Experiment gives PuNi2 (Fd-3m) a volume of 15.29 Å³/atom (diffraction). According to LDA, C15 PuNi2 has a V/N of 14 Å³ per atom.
According to SevenNet-l3i5+D3(BJ) (machine-learned potential), CsGdSeS (P2/m) has a ΔH_f of -1.9 eV atom⁻¹.
At the DSH level, Pb2CdBr6 (P-31m, No. 162) (-1.5% uniaxial strain along [11-20], other dimensions held) shows a calculated lowest direct bandgap of 4.366 eV.
At the r2SCAN level, ordered Ta1.5Nb0.5Mo (I4/mmm, No. 139) (I4/mmm order with 67% unlike pairs) shows a V/N of 17 Å³ per atom.
According to HSE06+D3(BJ), C16F8I2 (P21/c) (at 4 GPa) has a calculated energy gap of 2.7 eV.
According to r2SCAN, BaHfS4 (C2/c, No. 15) has a V/N of 30 Å³ per atom.
At the LDA level, L12 VRh3 (-1.6% biaxial strain in the (001) plane) shows a calculated energy gap of 0.0 eV.
According to MS0, MoNi2Ga (P4/mmm) has a V/N of 12 Å³ per atom.
In experiments on LiNb3O8 (P21/c), the band gap is 3.89 eV (powder, optical absorption edge). According to optB88-vdW, LiNb3O8 (P21/c, No. 14) has a calculated lowest direct bandgap of 3.234 eV.
Experiment gives RuGa (Pm-3m) a volume of 13.64 Å³/atom (diffraction). At the PBEsol level, RuGa (Immm, No. 71) shows a V/N of 14 Å³ per atom.
In experiments on Mn4N (Pm-3m), the saturation moment per atom is 0.2 μB (0 K). At the WC level, Mn4N (Pm-3m, No. 221) (remark: doubtful) shows a net magnetization of 0.3 Bohr magnetons per atom.
According to PBEsol+D3(BJ), AgAlSe2 (R3m, No. 160) has an average DOS within approximately ±0.2 eV of the Fermi level of 0.129 states/eV per atom.
According to HSE06, NiCdF6 (R-3, No. 148) (-2% uniaxial strain along [0001]) has a unit cell dimension a of 5.164 Å, a lattice constant c of 13.55 Å, a mass density of 4.539 g cm⁻³, an average nearest-neighbor distance of 1.830 Å, a minimum distance from F to its nearest neighbors of 1.770 Å and a d_max from F to its first coordination shell of 1.770 Å.
At the SCAN+rVV10 level, NaBaTiBiO6 (F-43m, No. 216) (+0.5% biaxial strain in the (001) plane) (remark: doubtful) shows an electron effective mass of 0.35 m₀.
At the rev-vdW-DF2 level, TiSnS2Se2 (Cm, No. 8) shows a ΔH_f of -0.8 eV atom⁻¹.
According to r2SCANh, SrGeCl6 (R-3m) has a calculated lowest direct bandgap of 2.920 eV.